Calculated properties

When PbFe2SnO6 (R3, #146) is calculated with PW91, the calculated band gap is 0.56 eV.
When a free-standing 2D crystal of gallium(II) sulfide (GaS) is calculated with PBE0@PBE, the calculated band gap is 3.94 eV.
We ran GGA-PBEsol on Fe2ZrSi2 (I4/mmm, #139) (biaxially strained by +1.2% in the (001) plane) and found that its calculated band gap is 0.00 eV.
We ran PBE0@PBE on a free-standing 2D crystal of BiSbSeTe2 (strained +3% along both in-plane axes) and found that its calculated band gap is 1.44 eV.
When Mg2Cd3Sn3O8 (P4mm, #99) is calculated with HSE03, the calculated band gap is 0.00 eV.
We ran r²SCAN on Bi5Sb3 (R3m, #160) (at p = 1.5 GPa) and found that its calculated band gap is 0.00 eV.
We ran SCAN on V5MoN6 (P-6m2, #187) (lattice parameters set to Nb5MoN6 values) and found that its calculated band gap is 0.00 eV.
As measured, unstrained Te (P3121) has a band gap of 0.34 eV (298 K). When trigonal Te (P3121) (-0.75% biaxial strain in the (11-20) plane) is calculated with HSE06+D3(BJ), the calculated band gap is 0.37 eV.
When Ta2O5 (phase not stated) at ambient pressure is measured, the band gap is 3.9 eV. We ran HSE06@PBE on tantalum(V) oxide (Ta2O5) (I4/mmm, #139) (at p = 10 GPa) and found that its calculated band gap is 3.68 eV.
We ran WC on NaLaTi2O6 (P4/mmm) (on the lattice of NaLaHf2O6) and found that its calculated band gap is 1.55 eV.
When AlBNSb (Cm, #8) (-2.25% uniaxial strain parallel to [010]) is calculated with vdW-DF-cx, the calculated band gap is 0.00 eV.
When Ga3AsSb2 (Imm2, #44) is calculated with r²SCAN, the calculated band gap is 0.31 eV.
In experiments on unstrained CsCl (Pm-3m), the band gap is 8.2 eV. We ran HSE06@PBE on cesium chloride (CsCl) (Fm-3m, #225) (lattice parameters set to RbCl values) and found that its calculated band gap is 6.22 eV.
Experimentally, unstrained NiSi (Pnma) has a band gap of 0 eV (a metal, no gap). We ran GGA-PBEsol on nickel monosilicide (NiSi) (Pmmn, #59) (+0.5% uniaxial strain parallel to [010]) and found that its calculated band gap is 0.00 eV.
In the lab, Mg0.5Zn0.5O (alloy) shows a band gap of 4.5 eV (film). We ran GGA-PBEsol on MgZnO2 (Cm, #8) and found that its calculated band gap is 1.69 eV.
Experiment gives MgZn2O3 (alloy, P63mc) a band gap of 3.99 eV (film, optical transmission). We ran HSE on MgZn2O3 (I-4m2, #119) (biaxially strained by -1.2% in the (001) plane) and found that its calculated band gap is 3.17 eV.
When ZrPtS4 (P2/m, #10) (biaxially strained by -3% in the (100) plane, cell otherwise fixed) is calculated with GW (G0W0 from PBEsol), the calculated band gap is 0.89 eV.
In experiments on Tl3AsSe3 (R3m), the band gap is 1.3 eV. We ran PBE0@PBE on thallium arsenic selenide (Tl3AsSe3) (R3m, #160) and found that its calculated band gap is 1.89 eV.
Experimentally, WSSe (P3m1) has an optical gap of 1.89 eV (film, 1 layer, 4 K, reflectance contrast and photoluminescence). When WSSe (P-3m1, #164) (+1.2% uniaxial strain parallel to [1-100]) is calculated with PBE0, the calculated band gap is 1.91 eV.
When Cd5Hg2SeTe6 (Imm2, #44) is calculated with GGA-PBE (remark: doubtful: the gap is so narrow that the bands may be crossed or inverted), the calculated band gap is 0.06 eV.
When HfFe2 (Fd-3m, #227) is calculated with revPBE, the calculated band gap is 0.00 eV.
Experimentally, unstrained Ca2CuO2Cl2 (I4/mmm) has an optical gap of 2.04 eV (charge-transfer peak in steady-state reflectivity at room temperature). When calcium copper oxychloride (Ca2CuO2Cl2) (I4/mmm, #139) (biaxially strained by -2.4% in the (001) plane) is calculated with GGA-PBEsol, the calculated band gap is 0.00 eV.
We ran WC on Hg3Zn3S5Se (P3m1, #156) (biaxially strained by -1% in the (0001) plane) and found that its calculated band gap is 0.00 eV.
When BaSe (Fm-3m) at ambient pressure is measured, the band gap is 3.7 eV. We ran HSEsol on NaCl-type barium selenide (at p = 0.5 GPa) and found that its calculated band gap is 2.68 eV.